First-principles data

Crystal, Space group, Case, Method, Remark, Result, expt.
AgCuZnSnTe4, Aem2, -, r2SCAN meta-GGA, -, density 5.910 g/cm^3; mean nearest-neighbour (NN) spacing 2.621 Å; a 8.849 Å; lattice constant b 8.872 Å; lattice constant c 12.40 Å, -
beta-NiC2O4, -, -, DFT (PBEsol), -, volume per atom 9.6 Å^3/atom, -
Li2Si3O7, "Pbcm, no. 57", -, HSE06 hybrid DFT, -, volume per atom 12.0 Å^3/atom, "volume 11.95 Å³/atom (298 K, diffraction)"
Hf2CrMoN2, "Amm2, no. 38", -, HSE06 hybrid DFT, -, volume per atom 13.5 Å^3/atom, -
Sr2NiTaO6, "Fm-3m, no. 225", -, r2SCAN meta-GGA, -, reflectance at 589 nm 7.778 %; index of refraction n for 589 nm light 1.752; index of refraction n for 193 nm light 1.386, -
ilmenite-type ZnGeO3, -, +1.5% [1-100]/[0001] shear strain, HSE06 hybrid DFT, -, theoretical minimum direct band gap 4.599 eV; strain energy per atom 0.265 meV/atom; shear stress τ 0.458 GPa, -
Rb3TcO4, "I-42m, no. 121", uniaxial strain ε = -1% along [100], DFT (PBEsol), -, conduction-band effective mass 1.46 mₑ, -
Au5Sn, "R32, no. 155", -, r2SCAN meta-GGA, -, a 5.130 Å; lattice constant c 14.52 Å; density 16.61 g/cm^3; mean nearest-neighbour (NN) spacing 2.930 Å; d_min(Au–first shell) 2.919 Å; longest Au–X distance (X = first-shell neighbor) 2.989 Å, "a = 5.092, c = 14.333 Å (diffraction), density 17.08 g/cm³ (ζ', hcp)"
SrCaNb2O6, "Pmn2_1, no. 31", "ε = +2.25% along [010], all other strain components zero", PBEsol+DMFT, -, largest long-lived d-shell local moment in the paramagnetic state 0.235 Bohr magnetons; instantaneous d-shell moment (maximum over sites) 1.498 Bohr magnetons; QP mass enhancement 1.287, -
Nb3HfO8, "Pmmm, no. 47", uniaxial strain ε = -2% along [100], r2SCAN meta-GGA, -, density of electronic states g(E) within roughly 0.4 eV on either side of the Fermi level 0.374 states/eV per atom; strain energy per atom 3.891 meV/atom; axial stress under uniaxial loading (tensile positive) -5.293 GPa, -
Ba2ZnCd, "Imm2, no. 44", -, r2SCAN meta-GGA, -, mean Fermi speed 3.923 10⁵ m/s, -
Y2O3, "Pbcn, no. 60", -, DFT (PBEsol), -, volume per atom 13.8 Å^3/atom, Y2O3 (Ia-3): volume 14.87 Å³/atom (diffraction)
Zr3MoCN3, "P4/mmm, no. 123", -, PBEsol+DMFT, -, largest long-lived d-shell local moment in the paramagnetic state 0.352 Bohr magnetons; instantaneous d-shell moment (maximum over sites) 1.736 Bohr magnetons; QP mass enhancement 1.186, -
scheelite SrWO4, -, -, optB88-vdW, -, theoretical minimum direct band gap 4.206 eV, -
C22H12Se4, "P-1, no. 2", cell parameters taken from C22H12S4, SG4, -, reciprocal of the direction-averaged inverse hole effective mass 1.877 mₑ, -
AgCu4NiAl2, "Pm, no. 6", -, DFT-LDA, -, volume per atom 12.2 Å^3/atom, -
Rh3Ni3Ru2Al8, "P4/mmm, no. 123", "biaxial ε_∥ = +1%, (001) plane", HSE06 hybrid DFT, -, volume per atom 12.8 Å^3/atom, -
Li2BaCrO4, I-42m, -, LC-ωPBE, -, volume per atom 12.9 Å^3/atom, -
Y2Mn3CoSn4, P-4m2, -, r2SCAN meta-GGA, -, density of electronic states g(E) within roughly 0.2 eV on either side of the Fermi level 0.496 states/eV per atom; spin polarisation near the Fermi level -45.11 %; largest on-site spin moment 3.958 Bohr magnetons, -
C4Cl3CoO4Pb, "R3, no. 146", -, LDA+U, -, volume per atom 17.6 Å^3/atom, -
MoN, "P6_3/mmc, no. 194", uniaxial strain ε = +1.6% along [1-100], DFT (PBEsol), -, volume per atom 9.9 Å^3/atom, unstrained MoN (P63mc): volume 10.01 Å³/atom (diffraction)
PNS2Cl6, "Immm, no. 71", -, r2SCAN+D3(BJ), -, conduction-band effective mass 0.76 mₑ, -
Li2ZnSiTe4, "I-4, no. 82", -, DFT (PBEsol), -, theoretical minimum direct band gap 1.810 eV, -
RbKHgTe, "F-43m, no. 216", -, HSE06 hybrid DFT, -, elastic stiffness coefficient c44 9.55 GPa; VRH Poisson's ratio 0.251; polycrystalline P-wave velocity 2.296 km s⁻¹; S-wave velocity of the polycrystalline material 1.323 km s⁻¹; elastic Debye temperature θ_D 128.9 K, -
C6H5IN2, "P-1, no. 2", -, rVV10, -, softest optical mode frequency at q = 0 (negative if unstable) 30.01 cm-1, -
Hf3S4Se2, -, sheet, DFT (PBEsol), -, IP 5.80 eV, -
InSc2Al4N7, R3m, +2% biaxial strain in the (0001) plane, r2SCAN meta-GGA, -, conduction-band effective mass 0.37 mₑ, -
Ag2B2S2TeSe, "C2, no. 5", -, rev-vdW-DF2, -, conduction-band effective mass 0.36 mₑ, -
PtRhCo8, "P4/m, no. 83", "under biaxial strain of +3% in the (001) plane, other dimensions fixed", PBEsol+DMFT, -, largest long-lived d-shell local moment in the paramagnetic state 1.251 Bohr magnetons; instantaneous d-shell moment (maximum over sites) 1.786 Bohr magnetons; QP mass enhancement 3.433, -
Cd2SiO4, "I4/mmm, no. 139", -, r2SCAN meta-GGA, -, Voigt–Reuss–Hill shear modulus 82.19 GPa; E_VRH 217.3 GPa; elastic stiffness coefficient c11 296.0 GPa; elastic stiffness coefficient c12 149.5 GPa; elastic stiffness coefficient c13 164.2 GPa, -
Cs2Rb2TeSe, P21/m, -, HSE06 hybrid DFT, -, theoretical VBM–CBM gap 2.63 eV, -
Ca5S4Se, C2/m, +0.75% shear strain between [001] and [010], DFT (PBEsol), doubtful, conduction-band effective mass 0.39 mₑ, -